{"formula": "HfNbO4", "sg": "R-3m", "xc": "MACE-MPA-0 (machine-learned potential)", "remark": "without LO-TO splitting", "maximum zone-center phonon frequency (no LO-TO splitting) [cm⁻¹]": 532}
{"formula": "calcite-type AlBO3", "xc": "HSE06@PBE", "computed lowest direct bandgap [eV]": 8.102}
{"formula": "CoAgCu3", "sg": "Imm2, No. 44", "xc": "EAM (force field)", "remark": "doubtful: it relaxed to a cell whose proportions differ from the given one's by over 8%", "G_VRH [GPa]": 33.09, "Young's modulus E in the Hill approximation [GPa]": 91.26, "ν_VRH": 0.379, "polycrystalline P-wave velocity [km/s]": 4.327, "transverse sound velocity v_t of the polycrystalline aggregate [km/s]": 1.911, "Θ_D (elastic) [K]": 272.4}
{"formula": "LiCuCl2", "sg": "Pmn21, No. 31", "xc": "HSEsol", "computed lowest direct bandgap [eV]": 3.377}
{"formula": "HfVS4", "sg": "C2/m, No. 12", "case": "no spin", "xc": "PBE+D3(BJ)", "energy relative to the ferromagnetically initialized configuration [meV per V atom]": 60.36}
{"formula": "GeSi5", "sg": "P3m1, No. 156", "xc": "r²SCAN", "Θ_D (elastic) [K]": 580.7}
{"formula": "SrHfP2", "sg": "R-3m, No. 166", "case": "at 0.5 GPa", "xc": "WC", "electronic DOS in a window of about ±0.2 eV centered on the Fermi energy [states/eV per atom]": 0.154, "average electron speed at the Fermi level [10⁵ m/s]": 5.970}
{"formula": "Sn3STe2", "sg": "P-3m1", "xc": "PBE", "crystallographic density D_x [g/cm^3]": 5.931, "mean nearest-neighbor separation [Å]": 3.075, "lattice constant a [Å]": 4.404, "cell parameter along the c axis [Å]": 10.72, "Sn-site bond length averaged over the 6 nearest neighbours [Å]": 3.112}
{"formula": "RuIr", "sg": "R-3m", "case": "+2.4% shear strain between [0001] and [1-100]", "xc": "r²SCAN", "mean nearest-neighbor separation [Å]": 2.686, "minimum first-shell coordination distance d_min of Ir [Å]": 2.686, "maximum first-shell Ir–neighbour separation r_max [Å]": 2.732}
{"formula": "ZrWN2", "sg": "P-6", "xc": "MS2", "electronic DOS in a window of about ±0.4 eV centered on the Fermi energy [states/eV per atom]": 0.158}
{"formula": "Ba4Mg3CoF16", "sg": "Cm", "xc": "PBE+U", "highest spin magnetic moment among all atomic sites [μB]": 2.800}
{"formula": "GeSn5N8", "sg": "I-4", "xc": "PET-MAD-S 1.6 (machine-learned potential)", "G_VRH [GPa]": 50.42, "Young's modulus E in the Hill approximation [GPa]": 131.6, "C11 [GPa]": 139.6, "C12 [GPa]": 106.2, "C13 [GPa]": 90.86, "C33 [GPa]": 159.8}
{"formula": "WMoSe2Te2", "sg": "P3m1", "case": "-1% biaxial strain in the (0001) plane", "xc": "optB88-vdW", "volume per atom [Å^3/atom]": 23.6}
{"formula": "B2 RuAl", "measured": "shear modulus = 106 GPa (polycrystal, experimental column of Table 8), Young's modulus = 267 GPa (B2)", "xc": "PBEsol", "electronic DOS in a window of about ±0.2 eV centered on the Fermi energy [states/eV per atom]": 0.786, "average electron speed at the Fermi level [10⁵ m/s]": 5.631, "G_VRH [GPa]": 114.2, "Young's modulus E in the Hill approximation [GPa]": 292.1, "C11 [GPa]": 336.1, "C12 [GPa]": 161.7}
{"formula": "NiAgAl2", "sg": "R3m", "xc": "PBE", "ρλ product along [001] [10⁻¹⁶ Ω m²]": 11.17}
{"formula": "GaSb", "case": "2D sheet", "xc": "r2SCAN+D4", "remark": "doubtful", "electronic DOS in a window of about ±0.2 eV centered on the Fermi energy [states/eV per atom]": 0.080}
{"formula": "In2PAs", "sg": "R3m, No. 160", "case": "-3% biaxial strain in the (0001) plane", "xc": "PET-OMat-S (machine-learned potential)", "volume per atom [Å^3/atom]": 26.8}
{"formula": "VNbO4", "sg": "I-4m2, No. 119", "case": "spins ferromagnetic", "xc": "PBE+rVV10L", "net magnetization [Bohr magnetons per atom]": 0.31}
{"formula": "HfWO4", "sg": "Cmmm, No. 65", "case": "-1% biaxial strain in the (001) plane", "xc": "BLYP", "volume per atom [Å^3/atom]": 12.4}
{"formula": "VHfCN", "sg": "P4/mmm", "case": "on the lattice of TiHfCN", "xc": "r²SCAN", "remark": "doubtful", "net magnetization [Bohr magnetons per atom]": 0.41}
{"formula": "cubic NbN", "case": "at 9 GPa", "measured": "NbN (Fm-3m) at ambient pressure: volume = 10.57 Å³/atom (diffraction)", "xc": "MS2", "volume per atom [Å^3/atom]": 10.6}
{"formula": "TiVO4", "sg": "C2/c", "xc": "HSE06", "highest spin magnetic moment among all atomic sites [μB]": 0.843}
{"formula": "vaterite CaCO3 (Ama2 model)", "xc": "GW (G₀W₀@PBE)", "computed band-gap energy [eV]": 7.29}
{"formula": "VFe", "sg": "Pm-3m, No. 221", "measured": "net moment = 0.41 μB/atom (roughly)", "xc": "SCAN", "remark": "doubtful", "net magnetization [Bohr magnetons per atom]": 0.32}
{"formula": "SiC", "sg": "P-6m2", "case": "+3.6% biaxial strain in the (0001) plane", "measured": "unstrained SiC (R3m): volume = 10.34 Å³/atom (diffraction)", "xc": "rev-vdW-DF2", "volume per atom [Å^3/atom]": 14.7}
{"formula": "SnSi5", "sg": "P3m1, No. 156", "case": "+1.2% biaxial strain in the (0001) plane", "xc": "GFN1-xTB (tight binding)", "E_strain [meV atom⁻¹]": 3.022, "average in-plane normal stress (+ tensile, − compressive) [GPa]": 1.724}
{"formula": "δ-AuSn", "sg": "P63/mmc", "measured": "volume = 22.35 Å³/atom (diffraction)", "xc": "PBEsol", "volume per atom [Å^3/atom]": 22.5}
{"formula": "HfNbGa4", "sg": "Pmmm", "xc": "PBE", "crystallographic density D_x [g/cm^3]": 8.765, "mean nearest-neighbor separation [Å]": 2.656, "lattice constant a [Å]": 2.924, "unit-cell edge length b [Å]": 4.068, "cell parameter along the c axis [Å]": 8.764, "Nb-site bond length averaged over the 14 nearest neighbours [Å]": 2.973}
{"formula": "W2MoSi6", "sg": "C222, No. 21", "case": "-0.5% biaxial strain in the (001) plane", "xc": "LDA", "computed band-gap energy [eV]": 0.00}
{"formula": "Sn3SiO8", "sg": "P2, No. 3", "case": "+2% uniaxial strain along [100]", "xc": "PBEsol", "E_strain [meV atom⁻¹]": 2.401, "uniaxial normal stress (compression negative) [GPa]": 3.789}
{"formula": "TaSiC2", "sg": "P-4m2", "xc": "PBE", "electronic DOS in a window of about ±0.2 eV centered on the Fermi energy [states/eV per atom]": 0.529, "average electron speed at the Fermi level [10⁵ m/s]": 3.925}
{"formula": "MgCd4Te5", "sg": "Imm2, No. 44", "case": "+2.4% biaxial strain in the (010) plane", "xc": "PBE", "maximum first-shell Cd–neighbour separation r_max [Å]": 2.906, "strain along the (010) plane normal [%]": -1.947}